1. Na2NiIO6 (P21/c): r2SCAN+U formation energy from the elements -1.02 eV/atom
2. tetragonal SrLaAlO4 (I4mm): DFT (r2SCAN) formation energy from the elements -3.46 eV/atom
3. orthorhombic BaCuTiS3 (Cmcm): DFT (r2SCAN) formation energy from the elements -1.59 eV/atom
4. Sr3NiRu2O9 (C2/c): DFT (r2SCAN) formation energy from the elements -2.09 eV/atom
5. MgSO4 (I41/amd): DFT (PBE) formation energy from the elements -1.83 eV/atom [observed: MgSO4 (Cmcm): formation enthalpy -1284.9 kJ/mol, or -2.2195 eV/atom (298 K)]
6. tetragonal Hf3Mn2 (I4/mmm): DFT (r2SCAN) formation energy from the elements 0.00 eV/atom
7. trigonal FeZrCl6 (P-31c): DFT (PBE) formation energy from the elements -1.44 eV/atom
8. triclinic PdSeIBr (P-1): r2SCAN+rVV10 formation energy from the elements -0.27 eV/atom
9. cubic Hg3Te2Br2 (I213): r2SCAN+D4 formation energy from the elements -0.42 eV/atom
10. orthorhombic MnTcO3 (Pnma): hybrid DFT (HSE06) formation energy from the elements -1.72 eV/atom
11. monoclinic NaLiTiO3 (C2/c): DFT (r2SCAN) formation energy from the elements -2.72 eV/atom
12. monoclinic ordered CsBa0.5Sr0.5Bi (P21/m): r2SCAN+rVV10 formation energy from the elements -0.92 eV/atom
13. orthorhombic NaNbO3 (Fddd): DFT (r2SCAN) formation energy from the elements -2.67 eV/atom [observed: NaNbO3 (orthorhombic perovskite, Pbcm): formation enthalpy -1299 kJ/mol (powder, 298 K, oxide melt solution calorimetry with thermochemical cycle)]
14. rhombohedral SrPbLuSbO6 (R3): DFT (r2SCAN) formation energy from the elements -2.50 eV/atom
15. tetragonal Y2InGe2 (P4/mbm): DFT (r2SCAN) formation energy from the elements -0.81 eV/atom
16. triclinic Sr5I2O12 (P1), no spin: DFT (PBE) formation energy from the elements -1.82 eV/atom [observed: Sr5I2O12 (phase not stated): formation enthalpy -950.1 kcal/mol (298 K)]